HSE06 hybrid DFT run on Sc4RuCo (1 0 0) surface [I422, tetragonal], film thickness 15.6 Å finished: density of states within about 0.2 eV of the Fermi energy = 0.623 states/eV per atom
GGA-PBEsol run on Ca6Pt5Au [Immm], (001) surface, 7.3 Å film (remark: doubtful) finished: density of states within about 0.2 eV of the Fermi energy = 0.296 states/eV per atom
r2SCAN+SOC run on SrPtGa3 (1 0 0) surface [Cmcm, orthorhombic], film thickness 6.3 Å finished: density of states within about 0.2 eV of the Fermi energy = 0.450 states/eV per atom
GGA-PBEsol run on Y3Au5 (10-10) surface [P-62m, hexagonal], film thickness 18.9 Å finished: density of states within about 0.2 eV of the Fermi energy = 0.713 states/eV per atom
GGA-PBEsol run on La2Pt6Zn (0001) surface [P-3m1, trigonal], film thickness 6.1 Å finished: density of states within about 0.2 eV of the Fermi energy = 0.337 states/eV per atom
DFT-LDA run on CaMn2Sb2 [P-3m1, trigonal] (remark: not the ground state) finished: density of states within about 0.2 eV of the Fermi energy = 1.147 states/eV per atom, electron spin polarization in an energy window around E_F = -38.98 %, highest spin magnetic moment among all atomic sites = 3.030 μ_B; vs expt.: ordered moment 3.46 μB (for Mn, neutron diffraction)
HISS+SOC run on ZrAu3 (1 0 0) surface [Pmmn, orthorhombic], film thickness 4.8 Å (remark: doubtful) finished: density of states within about 0.2 eV of the Fermi energy = 0.475 states/eV per atom
r2SCAN meta-GGA run on Co3Ni [Pmmn] finished: density of states within about 0.2 eV of the Fermi energy = 0.566 states/eV per atom, electron spin polarization in an energy window around E_F = -58.63 %, highest spin magnetic moment among all atomic sites = 1.843 μ_B